DFT results

trigonal SrZn2Sb2 (P-3m1, No. 164) | r²SCAN | calculated energy band gap: 0.0 eV; vs experimental value: band gap = 0.27 eV (polycrystal, thermal gap from the Seebeck maximum)
tetragonal ThRuC (P42/mmc, No. 131) | PBE | magnetization M: 0.0 μB/atom
monoclinic strontium disulfide (C2/c, No. 15) | r2SCAN, Reuss's bound at 300 K | r2SCAN-calculated K_Reuss at 300 K: 41 GPa
CuGa4As3S2 (I-4m2) | r²SCAN | conduction-band effective mass: 0.09 m0
Ge(SeO3)2 (P21/c) | r²SCAN | atomic volume: 14 Å^3/atom
rhombohedral barium monoaluminate (R3, No. 146) | r²SCAN | optical permittivity ε_opt: 2.75 | frequency of the softest optical mode at the Brillouin-zone center: -48 cm⁻¹ | highest Γ-point phonon frequency including LO–TO splitting: 994 cm⁻¹
tetragonal zirconium dioxide (P42/nmc, No. 137) | r²SCAN | B0: 189 GPa; vs experimental value: ZrO2 (P21/c): bulk modulus = 159 GPa (powder, 298 K, synchrotron X-ray diffraction under hydrostatic pressure)
trigonal AgBiHgI6 (P312, No. 149) | r2SCAN+rVV10 | enthalpy of formation: -0.3 eV per atom
MnBe (Pm-3m) | r²SCAN | highest magnetic moment on any atom: 2.79 Bohr magnetons | volume magnetization μ0M: 1.59 T | abs(P(EF)): 53 % | lowest energy among non-FM spin configurations, referenced to FM: 53 meV per magnetic atom
double perovskite Ba2YSbO6 (Fm-3m) | G0W0 with spin-orbit coupling | calculated energy band gap: 6.3 eV
tetragonal BaPt2Al2 (P4/nmm, No. 129) | PBEsol | crystal density: 9.44 g/cm³ | density of states at the Fermi energy: 0.55 per eV per atom
tetragonal TlAlS2 (I4/mcm, No. 140) | r2SCAN+rVV10 | electron density-of-states effective mass: 0.31 m0 | electron effective mass in the lightest direction: 0.133 m0 | largest principal value of the conduction-band effective mass tensor: 0.498 m0 | interband spacing to the next-higher band at the electron band edge: 3.32 eV | hole DOS mass: 1.338 m0 | hole effective mass in the lightest direction: 0.461 m0